Computed values

MnO in Cmc2_1, -3% biaxial strain in the (001) plane by PBEsol+SOC -> largest single-site spin moment (m_max) 4.112 μB, largest absolute orbital contribution to an atom's magnetic moment 0.001 μB; vs lab value: unstrained MnO (rock-salt, Fm-3m): ordered moment 4.7 μB (for Mn)
Al3Co2Ni in P4/mmm by PBEsol+SOC -> average DOS within approximately ±0.2 eV of the Fermi level 0.595 states/eV per atom
ScCu2CrN in P4/mmm by HSE06 (remark: doubtful) -> V/N 13 Å³/atom
ordered ZnSe0.5Te0.5 in P-4m2, +0.5% uniaxial strain along [001] by HSE06 -> computed electronic band gap 1.9 eV; vs lab value: unstrained ZnSe0.5Te0.5 (alloy, F-43m): band gap 2.12 eV
GaSn2O in R3m by PBEsol (remark: without LO-TO splitting) -> highest phonon wavenumber at q = 0 (without LO–TO splitting) 361 cm^-1
Sc3N2S in Immm by PBEsol -> V/N 13 Å³/atom
SnScAgO4 in I-4 by PBEsol -> formation energy -1.7 eV/atom
BaIn2O4 in Fd-3m, at 4.5 GPa by DSH -> computed lowest direct band-gap energy E_dir 4.643 eV; vs lab value: BaIn2O4 (monoclinic, P21/c) at ambient pressure: band gap 2.8 eV (powder, diffuse reflectance)